HgTe (P3221) was studied in GGA-PBE, where its second-order elastic constant C33 equals 37.30 GPa, its second-order elastic constant C44 equals 11.96 GPa, its Poisson's ratio from the Hill-averaged bulk and shear moduli equals 0.264, its polycrystalline P-wave velocity equals 1.818 km s⁻¹, its transverse sound velocity vt of the polycrystalline aggregate equals 1.030 km s⁻¹ and its Debye temperature from elastic wave velocities equals 105.7 K. In the lab, HgTe (F-43m) shows a Poisson's ratio of 0.344 (isotropic average of measured elastic constants) and a longitudinal speed of sound of 2.76 km/s (298 K). In the lab, HgTe (zincblende, F-43m) shows a Debye temperature of 143 K (T → 0 limit, from elastic constants, ultrasonic pulse superposition).
SrCaTe2 (P4/mmm) was studied in GGA-PBEsol, where its Debye temperature from elastic wave velocities equals 227.3 K.
rhombohedral caesium germanium chloride (R3m) (+0.75% uniaxial strain along [1-100]) was studied in GGA-PBE (remark: doubtful), where its mean electronic dielectric constant ε∞ equals 3.675 and its orientationally averaged refractive index in the long-wavelength limit equals 1.917.
monoclinic In3Ga3N2As4 (Pm) was studied in GGA-PBEsol, where its volume equals 20.6 Å^3/atom.
rhombohedral barium lanthanum titanium oxide (BaLa2TiO6) (R32) (at 2 GPa) was studied in GGA-PBE, where its volume equals 17.7 Å^3/atom.
LiHgC12 (P6/mmm) was studied in GGA-PBEsol (remark: doubtful: it relaxed to a cell whose proportions differ from the given one's by over 8%), where its E_form equals 0.01 eV per atom.
Within LDA, Ta3VO10 (Pm) (+3.6% biaxial strain in the (001) plane, other dimensions held) is found to have a mean nearest-neighbour distance of 1.845 Å, a shortest center-to-vertex distance in the Ta coordination polyhedron of 1.821 Å and a maximum distance from Ta to its first-shell neighbors of 2.218 Å.
monoclinic ordered Mg0.5Zn0.5O (C2/m) (+1% uniaxial strain along [010]) was studied in rigid-ion Morse (force field), where its volume equals 9.3 Å^3/atom.
SrPbNd4O8 (Amm2) was studied in HSE, where its magnetic moment per atom equals 0.86 μB per atom.
Within PET-MAD-S 1.6 (machine-learned potential), cubic sodium indium scandium fluoride (Na2InScF6) (Fm-3m) is found to have a volume of 18.0 Å^3/atom.
Within HSE, CrPtS4 (P2/m) (+2% biaxial strain in the (100) plane) is found to have a calculated electronic band gap of 0.00 eV.
tetragonal RhTi5Al6 intermetallic (P4/mmm) was studied in GGA-PBEsol, where its crystallographic density Dx equals 4.527 g/cm³, its mean nearest-neighbour distance equals 2.752 Å, its a equals 2.832 Å, its unit cell dimension c equals 23.06 Å and its Ti-site bond length averaged over the 8 nearest neighbours equals 2.824 Å.
Within LAK, L11 PdPt (remark: doubtful) is found to have a near-Fermi-level density of states (DOS, window half-width ≈ 0.4 eV) of 1.445 states/eV per atom.
Within GGA-PBE, C16 Zr2Ni (I4/mcm) (-4.5% uniaxial strain along [100]) is found to have a volume of 18.4 Å^3/atom. Measurements on unstrained Zr2Ni (I4/mcm) find a volume of 18.47 Å³/atom (diffraction).
Within LAK, a 2D slab of BiOI (bismuthyl iodide) (+1% uniaxial strain along a shortest lattice vector) is found to have a calculated minimum direct band gap of 2.609 eV.
TiCu (P-6m2) (at 1.5 GPa) was studied in r²SCAN, where its volumetric strain equals -1.263 %.
Within MACE-MPA-0 (machine-learned potential), tetragonal barium peroxide (I4/mmm) (+1% biaxial strain in the (110) plane) is found to have a strain-induced change in total energy of 1.724 meV per atom and a ⟨σ∥⟩ (tension positive) of 1.542 GPa.
rhombohedral hafnium nickel silicide (HfNiSi4) (R-3m) was studied in GGA-PBE (remark: doubtful: it includes the strain energy of another functional's geometry), where its E_form equals -0.33 eV per atom.
WMoO6 (P4mm) was studied in SevenNet-l3i5 (machine-learned potential), where its volume equals 14.5 Å^3/atom.
monoclinic Ge2SnN4 (Cc) was studied in PET-OMat-S (machine-learned potential), where its volume equals 12.9 Å^3/atom.
hexagonal manganese nickel phosphide (MnNiP) (P-62m) (-1.5% biaxial strain in the (0001) plane) was studied in SevenNet-l3i5 (machine-learned potential), where its volume equals 11.3 Å^3/atom.
Within PBEsol+SOC, Ta6WGe7 (C2/m) is found to have a calculated electronic band gap of 0.00 eV.
Within LDA, hcp elemental silver is found to have a volume of 16.1 Å^3/atom. In the lab, it shows a volume of 17.81 Å³/atom (diffraction).
hexagonal Na3Sb (P63/mmc) (-0.8% biaxial strain in the (0001) plane) was studied in GGA-PBEsol (remark: without LO-TO splitting), where its highest phonon wavenumber at q = 0 (without LO–TO splitting) equals 198 cm-1.
trigonal HfSSe (P3m1) was studied in GW (G0W0@PBE), where its calculated electronic band gap equals 1.36 eV.
corundum-type In2O3 (R-3c) was studied in r²SCAN, where its lowest zone-centre optic mode frequency (negative when imaginary) equals 127.7 cm-1, its mean electronic dielectric constant ε∞ equals 4.472 and its orientationally averaged refractive index in the long-wavelength limit equals 2.115. When In2O3 (Ia-3) is measured, the electronic permittivity is 3.95 and the refractive index is 2.05 (298 K, at photon energy near the band gap).
Within r²SCAN, hexagonal hafnium rhodium germanide (HfRhGe) (P-62m) (+2% uniaxial strain along [0001]) is found to have an a of 6.523 Å, a unit cell dimension c of 3.992 Å, a crystallographic density Dx of 11.99 g/cm³, a mean nearest-neighbour distance of 2.602 Å, a shortest center-to-vertex distance in the Hf coordination polyhedron of 2.783 Å and a maximum distance from Hf to its first-shell neighbors of 3.359 Å. As measured, unstrained HfRhGe (P-62m) has a = 6.591, c = 3.882 Å (X-ray powder diffraction).
wurtzite gallium(III) arsenide (P6_3mc) was studied in GFN1-xTB (tight binding), where its isotropic shear modulus μ (Hill approximation) equals 28.08 GPa, its Hill-averaged Young's modulus equals 71.71 GPa, its second-order elastic constant C11 equals 95.55 GPa, its second-order elastic constant C12 equals 36.20 GPa, its second-order elastic constant C13 equals 25.57 GPa and its second-order elastic constant C33 equals 116.3 GPa. Experiment gives GaAs (phase not stated) a shear modulus of 46.6 GPa (isotropic average). Experiment gives GaAs (zincblende, F-43m) a Young's modulus of 120 GPa.
AgCu3O2 (Cmce) (+1% biaxial strain in the (001) plane) was studied in r²SCAN, where its a equals 5.841 Å, its b lattice parameter equals 6.910 Å, its unit cell dimension c equals 8.451 Å, its crystallographic density Dx equals 6.436 g/cm³, its mean nearest-neighbour distance equals 1.887 Å and its shortest center-to-vertex distance in the O coordination polyhedron equals 1.826 Å.
tetragonal VHfCN (P4/mmm) was studied in RPBE, where its near-Fermi-level density of states (DOS, window half-width ≈ 0.2 eV) equals 0.775 states/eV per atom, its average vF equals 2.978 10⁵ m/s and its DOS spin polarization near EF equals 63.72 %.
WO3 (Pm-3m) (+1% biaxial strain in the (001) plane, other dimensions held) was studied in r²SCAN (remark: without LO-TO splitting), where its highest phonon wavenumber at q = 0 (without LO–TO splitting) equals 578 cm-1.
Within optB88-vdW, rhombohedral BiAlSb2Te6 (R3m) is found to have a near-Fermi-level density of states (DOS, window half-width ≈ 0.2 eV) of 0.035 states/eV per atom.